{"formula": "Au₃PdSb₂", "sg": "#166", "xc": "DFT-r2SCAN", "K_0 [GPa]": 63}
{"formula": "PtHfSi", "sg": "#62", "xc": "DFT-r2SCAN", "ħω_p (minimum over directions) [eV]": 0.89, "maximum directional plasma frequency ω_p,max [eV]": 1.30, "root mean square Fermi velocity [10⁵ m/s]": 3.46, "ρλ [10⁻¹⁶ Ω m²]": 162.8, "product of bulk resistivity and mean free path along the most favourable axis [10⁻¹⁶ Ω m²]": 114.5, "ρ_0λ along the worst transport axis [10⁻¹⁶ Ω m²]": 217.7}
{"formula": "ScPrSi", "sg": "#139", "case": "nonmagnetic calculation", "xc": "DFT-PBE", "calculated density [g/cm^3]": 4.78, "electronic density of states at the Fermi level N(E_F) [per eV per atom]": 1.59}
{"formula": "FeCsO₂", "sg": "#122", "xc": "DFT-HSE06", "electronic band gap at the HSE06 level [eV]": 4.77}
{"formula": "chalcostibite copper antimony disulfide", "sg": "#62", "xc": "DFT-HSE06", "average volume per atom [A^3/atom]": 21.1, "observed": "volume 20.70 Å³/atom (diffraction)"}
{"formula": "Bi₂GdO₄Cl", "sg": "#123", "xc": "r2SCAN+rVV10", "E_f [eV atom⁻¹]": -2.26}
{"formula": "SrRhO3", "sg": "Pnma", "xc": "DFT-r2SCAN", "calculated density [g/cm^3]": 6.53, "energy relative to the most stable decomposition products [meV atom⁻¹]": 19, "E_coh per atom [eV atom⁻¹]": 4.99, "electronic density of states at the Fermi level N(E_F) [per eV per atom]": 0.41}
{"formula": "BiAgP₂Se₆", "sg": "#146", "xc": "r2SCAN+rVV10", "calculated density [g/cm^3]": 5.52, "energy relative to the most stable decomposition products [meV atom⁻¹]": -17, "E_coh per atom [eV atom⁻¹]": 3.14}
{"formula": "PtPdLuTm", "sg": "#216", "xc": "DFT-PBE", "remark": "4f moments left out", "net spin moment [μB/atom]": 0.00}
{"formula": "monoclinic YLiO₂", "sg": "#14", "xc": "DFT-r2SCAN", "calculated density [g/cm^3]": 4.09, "energy relative to the most stable decomposition products [meV atom⁻¹]": 15, "E_coh per atom [eV atom⁻¹]": 6.00, "observed": "YLiO2 (phase not stated): density 4.12 g/cm³"}
{"formula": "Ni2PtGe", "sg": "I4/mcm", "xc": "DFT-r2SCAN", "K_0 [GPa]": 209}
{"formula": "MgMnV2O6", "sg": "P1", "xc": "DFT-r2SCAN", "calculated density [g/cm^3]": 4.55, "E_coh per atom [eV atom⁻¹]": 5.73}
{"formula": "TiSrN₂", "sg": "#166", "xc": "DFT-r2SCAN", "calculated density [g/cm^3]": 5.33}
{"formula": "NaFe2O2N", "sg": "P21", "xc": "DFT-HSE06", "highest magnetic moment on any atom [μB]": 3.67, "magnetisation μ_0M [T]": 0.00, "energy advantage of parallel spin alignment over the best alternative arrangement [meV per magnetic atom]": -435}
{"formula": "CsLiHfO3", "sg": "Cmcm", "xc": "DFT-HSE06", "calculated band gap [eV]": 5.99}
{"formula": "La₂LiAsO₆", "sg": "#148", "xc": "G0W0 with the Bethe-Salpeter equation (from r2SCAN)", "remark": "estimated for the indirect exciton, with the direct one at 6.82 eV", "calculated optical energy gap from BSE on top of G0W0 [eV]": 6.58}
{"formula": "Ac₂Pm₃As₂S₂", "sg": "#164", "xc": "r2SCAN+rVV10", "average volume per atom [A^3/atom]": 29.0}
{"formula": "indium antimonate", "sg": "#13", "xc": "DFT-PBE", "calculated density [g/cm^3]": 6.62, "E_coh per atom [eV atom⁻¹]": 4.36, "observed": "InSbO4 (tetragonal, P42/mnm): density 6.89 g/cm³ (calculated from lattice parameters)"}
{"formula": "copper strontium tin selenide", "sg": "#40", "xc": "DFT-HSE06", "calculated band gap [eV]": 1.47}
{"formula": "Be₃Co₂Si", "sg": "#5", "xc": "DFT-r2SCAN", "calculated band gap [eV]": 0.00}
{"formula": "lithium beryllium phosphate", "sg": "#146", "xc": "GW (G0W0@r2SCAN)", "calculated band gap [eV]": 10.02}
{"formula": "InAuY", "sg": "#189", "xc": "DFT-PBE", "K_0 [GPa]": 84}
{"formula": "SiB₃N₄", "sg": "#164", "xc": "DFT-PBE", "calculated density [g/cm^3]": 2.01, "energy relative to the most stable decomposition products [meV atom⁻¹]": 144, "E_coh per atom [eV atom⁻¹]": 6.58}
{"formula": "Cr₂CsF₆", "sg": "#74", "xc": "DFT-r2SCAN", "highest magnetic moment on any atom [μB]": 2.90, "magnetisation μ_0M [T]": 0.57, "Fermi-level spin polarization magnitude [%]": 100}
{"formula": "BaAg₂SiSe₄", "sg": "#23", "xc": "DFT-HSE06", "net spin moment [μB/atom]": 0.00}
{"formula": "low cordierite Al₄Mg₂Si₅O₁₈", "xc": "DFT-r2SCAN", "average volume per atom [A^3/atom]": 13.4, "observed": "volume 13.37 Å³/atom (diffraction)"}
{"formula": "Nb₃Ta₂Ba₂O₉", "sg": "#123", "xc": "DFT-r2SCAN", "average volume per atom [A^3/atom]": 13.3}
{"formula": "Fe₂N₂H₆S₃", "sg": "#155", "xc": "DFT-r2SCAN", "highest magnetic moment on any atom [μB]": 3.34, "magnetisation μ_0M [T]": 0.00, "energy advantage of parallel spin alignment over the best alternative arrangement [meV per magnetic atom]": -542}
{"formula": "CsMg3CdBi3", "sg": "Pmm2", "xc": "r2SCAN+rVV10", "E_f [eV atom⁻¹]": -0.42}
{"formula": "NbHfSr₂O₆", "sg": "#14", "xc": "DFT-r2SCAN", "energy advantage of parallel spin alignment over the best alternative arrangement [meV per magnetic atom]": -8}
{"formula": "BeCoB", "sg": "#63", "xc": "DFT-PBE", "calculated density [g/cm^3]": 5.56, "energy relative to the most stable decomposition products [meV atom⁻¹]": 7, "E_coh per atom [eV atom⁻¹]": 5.28, "electronic density of states at the Fermi level N(E_F) [per eV per atom]": 0.40}
{"formula": "Au₃SI", "sg": "#160", "xc": "DFT-HSE06", "calculated band gap [eV]": 3.25}